Computed values

DFT-r2SCAN predicts that intermetallic IrIn₂ in Fm3̄m has a lattice constant a of 6.352 Å, a density of 10.94 g/cm³ and a mean distance to the nearest neighbour of 2.750 Å.
DFT-r2SCAN predicts that WMoGeSi3 in Cm has a lattice constant a of 8.532 Å, a lattice constant b of 3.237 Å, a lattice constant c of 6.476 Å, a density of 8.760 g/cm³, a mean distance to the nearest neighbour of 2.596 Å and a β of the conventional cell of 112.2 °.
DFT-HSE06 gives Ca₂SrBr₆ (calcium strontium bromide) in P6̄2m a lattice constant a of 7.914 Å, a lattice constant c of 4.765 Å, a density of 4.158 g/cm³ and a mean distance to the nearest neighbour of 3.056 Å.
DFT-r2SCAN gives rock-salt BaTe in Fm-3m a lattice constant a of 7.063 Å, a density of 4.995 g/cm³, a mean distance to the nearest neighbour of 3.531 Å and a mean distance from Te to its 6 nearest neighbours of 3.531 Å. In the lab, it shows a = 7 Å (cF8) and a density of 5.13 g/cm³ (298 K).
DFT-r2SCAN predicts that InGa₃P₃As in Cm has a lattice constant a of 13.14 Å, a lattice constant b of 3.966 Å, a lattice constant c of 6.901 Å, a density of 4.610 g/cm³, a mean distance to the nearest neighbour of 2.391 Å and a β of the conventional cell of 99.88 °.
DFT-r2SCAN predicts that Al5P2As3 in I-4m2 (-2% biaxial strain in the (110) plane) has a lattice constant a of 3.958 Å, a lattice constant c of 27.39 Å, a density of 3.265 g/cm³, a mean distance to the nearest neighbour of 2.402 Å, a shortest distance from Al to its first shell of neighbours of 2.374 Å and a longest distance from Al to its first shell of neighbours of 2.430 Å.
DFT-r2SCAN gives RuGa2 in Fddd (+1% biaxial strain in the (100) plane) a lattice constant a of 4.696 Å, a lattice constant b of 8.269 Å, a lattice constant c of 8.768 Å, a density of 9.386 g/cm³, a mean distance to the nearest neighbour of 2.575 Å and a shortest distance from Ru to its first shell of neighbours of 2.575 Å. Measurements on RuGa2 (orthorhombic TiSi2 type, Fddd) find a = 8.19, c = 8.712 Å (ceramic, powder XRD, on the paper's own axes).
DFT-r2SCAN gives Ag4SiGeS6 in Cm a lattice constant a of 7.107 Å, a lattice constant b of 11.62 Å, a lattice constant c of 7.110 Å, a density of 4.622 g/cm³, a mean distance to the nearest neighbour of 2.284 Å and a β of the conventional cell of 117.5 °.